Calculated properties

[MS1] monoclinic Ag4SiGeS6 [Cm], external pressure of 6 GPa: directional harmonic mean hole mass ⟨1/mh*⟩⁻¹ = 0.799 m0
[r2SCAN] H-phase Ti2AlC, under uniaxial strain of -3% in the [1-100] direction, other dimensions fixed: D(E) averaged from about 0.2 eV below to about 0.2 eV above EF = 0.338 states/eV per atom, elastic strain energy = 13.36 meV/atom, applied uniaxial stress (σ > 0 for tension) = -10.56 GPa
[HSE06] tetragonal Na2Zn2AsP [P-4m2]: calculated Eg = 1.01 eV
[r2SCAN+D3(BJ)] monoclinic sulfuric anhydride (SO3) [P2_1/c], +3% (001) biaxial strain, out-of-plane dimension fixed: mean distance to the closest neighbouring atom = 1.459 Å, minimum first-shell distance around O = 1.402 Å, maximum distance from O to its first-shell neighbors = 1.633 Å
[HSE06] Rb2K2AgAuP2 [Pm], -0.75% biaxial strain in the (010) plane: calculated Eg^dir = 1.702 eV, elastic strain energy = 0.499 meV/atom, avg. in-plane stress (+ = tension) = -0.337 GPa
[PBEsol] Y3TiO [Pm-3m]: mean atomic volume = 20.9 Å^3/atom
[r2SCAN] tetragonal Pt2CoNiGe2 [P-4m2], same cell size and shape as Pt2NiPdGe2: D(E) averaged from about 0.2 eV below to about 0.2 eV above EF = 0.467 states/eV per atom
[r2SCAN] InAlSbAs [P3m1]: calculated density = 4.858 g/cm³, mean distance to the closest neighbouring atom = 2.564 Å, unit-cell parameter a = 4.333 Å, unit-cell parameter c = 7.115 Å, mean Sb-site bond distance (CN = 4) = 2.707 Å
[r2SCAN] CsInCl3 [Pm-3m]: calculated Eg = 0.00 eV; vs experiment: CsInCl3 (charge-ordered distorted double perovskite, I4/m): optical gap 3.0 eV (300 K, optical absorbance)
[PBEsol+DMFT] orthorhombic FeCdSi5 [Ama2]: largest screened d-shell local moment in the paramagnetic phase = 0.202 μB, maximum instantaneous local moment of a d shell = 1.625 μB, quasiparticle mass enhancement = 1.151
[r2SCAN] A15 V3Ge, [110] axis strained uniaxially by +1.5%: D(E) averaged from about 0.2 eV below to about 0.2 eV above EF = 1.380 states/eV per atom, elastic strain energy = 1.474 meV/atom, applied uniaxial stress (σ > 0 for tension) = 2.439 GPa
[PBEsol] monoclinic Pb4Zn4Se2Te3S3 [Pm] (remark: doubtful: the gap is so narrow that the bands may be inverted): directional harmonic mean hole mass ⟨1/mh*⟩⁻¹ = 0.482 m0
[GW (G0W0 from HSE06)] triclinic CdAuF5 [P-1], under biaxial strain of -2.25% in the (001) plane: calculated Eg = 6.70 eV
[rMS-RPBEl] tetragonal Cr2Mn3Al [P4/mmm], external pressure of 10 GPa: mean atomic volume = 10.8 Å^3/atom
[r2SCAN] rhombohedral Ga4BP5 [R3m], external pressure of 6 GPa: me* = 0.25 m0
[mBEEF] In6AlAs7 [R3m] (remark: doubtful: it includes the strain energy of another functional's geometry): formation energy per atom = -0.37 eV per atom